DFT results

Within Boltzmann equation in the hybrid HSE06, Th₂N₂Se (space group P-3m1) (temperature: 300) is found to have an average κL at 300 K (HSE06, BTE) of 15.90 W m-1 K-1, a smallest principal value of the HSE06 BTE lattice thermal conductivity tensor at 300 K of 8.05 W m-1 K-1, a ratio of maximum to minimum directional lattice thermal conductivity at 300 K from the Boltzmann transport equation with HSE06 of 2.46, a HSE06-BTE average phonon linewidth normalized by frequency at 300 K of 0.64 % and a relative coherence contribution to the lattice thermal conductivity at 300 K (BTE, HSE06) of 0.38 %.

Within Boltzmann equation in the hybrid HSE06, CdAlBiTe (cadmium aluminum bismuth telluride) (space group Pca2₁) (temperature: 300) is found to have an average κL at 300 K (HSE06, BTE) of 3.83 W m-1 K-1, a smallest eigenvalue of the HSE06 κl tensor at 300 K of 3.51 W m-1 K-1, a lattice thermal conductivity anisotropy κ_max/κ_min at 300 K (HSE06) of 1.23, a mean relative phonon linewidth at 300 K (HSE06) of 1.2 % and a relative coherence contribution to the lattice thermal conductivity at 300 K (BTE, HSE06) of 1.50 %.

Within Boltzmann equation in the hybrid HSE06, SrMg₂Bi₂ intermetallic (space group P-3m1) (temperature: 300) is found to have an average κL at 300 K (HSE06, BTE) of 4.67 W m-1 K-1, a smallest principal value of the HSE06 BTE lattice thermal conductivity tensor at 300 K of 4.53 W m-1 K-1, a ratio of maximum to minimum directional lattice thermal conductivity at 300 K from the Boltzmann transport equation with HSE06 of 1.05, a HSE06-BTE average phonon linewidth normalized by frequency at 300 K of 1.02 % and a relative coherence contribution to the lattice thermal conductivity at 300 K (BTE, HSE06) of 1.02 %.

Cu₂GeSeS₂ (space group Imm2) (temperature: 300) was studied in Boltzmann equation in the hybrid HSE06, where its average κL at 300 K (HSE06, BTE) equals 3.52 W m-1 K-1, its smallest principal value of the HSE06 BTE lattice thermal conductivity tensor at 300 K equals 2.96 W m-1 K-1, its ratio of maximum to minimum directional lattice thermal conductivity at 300 K from the Boltzmann transport equation with HSE06 equals 1.42, its HSE06-BTE average phonon linewidth normalized by frequency at 300 K equals 3.98 % and its relative coherence contribution to the lattice thermal conductivity at 300 K (BTE, HSE06) equals 3.28 %.

Hf₂TiO₆ (hafnium titanium oxide) (space group Pbcn) (temperature: 300) was studied in Boltzmann equation in the hybrid HSE06, where its average κL at 300 K (HSE06, BTE) equals 4.37 W m-1 K-1, its smallest principal value of the HSE06 BTE lattice thermal conductivity tensor at 300 K equals 3.02 W m-1 K-1, its ratio of maximum to minimum directional lattice thermal conductivity at 300 K from the Boltzmann transport equation with HSE06 equals 1.67, its HSE06-BTE average phonon linewidth normalized by frequency at 300 K equals 2.09 % and its relative coherence contribution to the lattice thermal conductivity at 300 K (BTE, HSE06) equals 14.21 %.

Within Boltzmann equation in the hybrid HSE06, beta-NaFeO2-type lithium thioindate (temperature: 300) is found to have an average κL at 300 K (HSE06, BTE) of 6.63 W m-1 K-1, a smallest principal value of the HSE06 BTE lattice thermal conductivity tensor at 300 K of 6.06 W m-1 K-1, a ratio of maximum to minimum directional lattice thermal conductivity at 300 K from the Boltzmann transport equation with HSE06 of 1.24, a HSE06-BTE average phonon linewidth normalized by frequency at 300 K of 1.18 % and a relative coherence contribution to the lattice thermal conductivity at 300 K (BTE, HSE06) of 1.62 %. Experimentally, it has a thermal conductivity of 0.076 W/(cm K), or 7.6 W/(m K).

Within Boltzmann equation in the hybrid HSE06, BaCa₂Y₆O₁₂ (barium calcium yttrium oxide) (space group P-6) (temperature: 300) is found to have an average κL at 300 K (HSE06, BTE) of 3.02 W m-1 K-1, a smallest principal value of the HSE06 BTE lattice thermal conductivity tensor at 300 K of 2.02 W m-1 K-1, a ratio of maximum to minimum directional lattice thermal conductivity at 300 K from the Boltzmann transport equation with HSE06 of 2.48, a HSE06-BTE average phonon linewidth normalized by frequency at 300 K of 3.66 % and a relative coherence contribution to the lattice thermal conductivity at 300 K (BTE, HSE06) of 20.00 %.

Al4CO4 (space group Cmc21) (temperature: 300, grain: 2000) was studied in Boltzmann equation in the hybrid HSE06, where its average κL at 300 K (HSE06, BTE) equals 48.54 W m-1 K-1, its smallest principal value of the HSE06 BTE lattice thermal conductivity tensor at 300 K equals 37.91 W m-1 K-1, its ratio of maximum to minimum directional lattice thermal conductivity at 300 K from the Boltzmann transport equation with HSE06 equals 1.60, its HSE06-BTE average phonon linewidth normalized by frequency at 300 K equals 0.39 %, its relative coherence contribution to the lattice thermal conductivity at 300 K (BTE, HSE06) equals 0.50 % and its average lattice thermal conductivity at 300 K for a grain size of 2000 nm (BTE, HSE06) equals 41.21 W m-1 K-1.

Within Boltzmann equation in the hybrid HSE06, spinel zinc gallate (temperature: 300, grain: 20) is found to have an average κL at 300 K (HSE06, BTE) of 23.34 W m-1 K-1, a smallest principal value of the HSE06 BTE lattice thermal conductivity tensor at 300 K of 23.34 W m-1 K-1, a ratio of maximum to minimum directional lattice thermal conductivity at 300 K from the Boltzmann transport equation with HSE06 of 1.00, a HSE06-BTE average phonon linewidth normalized by frequency at 300 K of 1.59 %, a relative coherence contribution to the lattice thermal conductivity at 300 K (BTE, HSE06) of 3.17 % and a directionally averaged HSE06 κL at 300 K with 20 nm grains of 5.02 W m-1 K-1. In the lab, it shows a thermal conductivity of 19.46 W/(m K) (polycrystal, 295 K).

TiFeCoAl (space group F-43m) (temperature: 300) was studied in Boltzmann equation in the hybrid HSE06, where its average κL at 300 K (HSE06, BTE) equals 91.32 W m-1 K-1, its smallest principal value of the HSE06 BTE lattice thermal conductivity tensor at 300 K equals 91.32 W m-1 K-1, its ratio of maximum to minimum directional lattice thermal conductivity at 300 K from the Boltzmann transport equation with HSE06 equals 1.00, its HSE06-BTE average phonon linewidth normalized by frequency at 300 K equals 0.10 % and its relative coherence contribution to the lattice thermal conductivity at 300 K (BTE, HSE06) equals 0.00 %.

Within Boltzmann equation in the hybrid HSE06, BaMn₂O(PO₄)₂ (space group C2) (temperature: 300) (remark: without scattering by spins) is found to have an average κL at 300 K (HSE06, BTE) of 2.74 W m-1 K-1, a smallest principal value of the HSE06 BTE lattice thermal conductivity tensor at 300 K of 1.29 W m-1 K-1 and a ratio of maximum to minimum directional lattice thermal conductivity at 300 K from the Boltzmann transport equation with HSE06 of 3.30.

Within Boltzmann equation in the hybrid HSE06, LaRhTeO₆ (space group P-31c) (temperature: 300) is found to have an average κL at 300 K (HSE06, BTE) of 9.21 W m-1 K-1, a smallest principal value of the HSE06 BTE lattice thermal conductivity tensor at 300 K of 6.78 W m-1 K-1, a ratio of maximum to minimum directional lattice thermal conductivity at 300 K from the Boltzmann transport equation with HSE06 of 1.54, a HSE06-BTE average phonon linewidth normalized by frequency at 300 K of 0.79 % and a relative coherence contribution to the lattice thermal conductivity at 300 K (BTE, HSE06) of 3.36 %.

CaHgO2 (space group R-3m) (temperature: 300) was studied in Boltzmann equation in the hybrid HSE06, where its average κL at 300 K (HSE06, BTE) equals 13.92 W m-1 K-1, its smallest principal value of the HSE06 BTE lattice thermal conductivity tensor at 300 K equals 11.66 W m-1 K-1, its ratio of maximum to minimum directional lattice thermal conductivity at 300 K from the Boltzmann transport equation with HSE06 equals 1.58, its HSE06-BTE average phonon linewidth normalized by frequency at 300 K equals 2.10 % and its relative coherence contribution to the lattice thermal conductivity at 300 K (BTE, HSE06) equals 1.23 %.

Gd₃CuO₆ (gadolinium copper oxide) (space group P-1) (temperature: 300) was studied in Boltzmann equation in the hybrid HSE06 (remark: without scattering by spins), where its average κL at 300 K (HSE06, BTE) equals 3.91 W m-1 K-1, its smallest eigenvalue of the HSE06 κl tensor at 300 K equals 3.37 W m-1 K-1 and its ratio of maximum to minimum directional lattice thermal conductivity at 300 K from the Boltzmann transport equation with HSE06 equals 1.27.

Within Boltzmann equation in the hybrid HSE06, O3-NaScO₂ (temperature: 300) is found to have an average κL at 300 K (HSE06, BTE) of 12.23 W m-1 K-1, a smallest principal value of the HSE06 BTE lattice thermal conductivity tensor at 300 K of 6.59 W m-1 K-1, a ratio of maximum to minimum directional lattice thermal conductivity at 300 K from the Boltzmann transport equation with HSE06 of 2.29, a HSE06-BTE average phonon linewidth normalized by frequency at 300 K of 1.71 % and a relative coherence contribution to the lattice thermal conductivity at 300 K (BTE, HSE06) of 1.86 %.

behierite (tantalum borate) (temperature: 300) was studied in Boltzmann equation in the hybrid HSE06, where its average κL at 300 K (HSE06, BTE) equals 48.49 W m-1 K-1, its smallest principal value of the HSE06 BTE lattice thermal conductivity tensor at 300 K equals 44.78 W m-1 K-1, its ratio of maximum to minimum directional lattice thermal conductivity at 300 K from the Boltzmann transport equation with HSE06 equals 1.25, its HSE06-BTE average phonon linewidth normalized by frequency at 300 K equals 0.61 % and its relative coherence contribution to the lattice thermal conductivity at 300 K (BTE, HSE06) equals 0.93 %.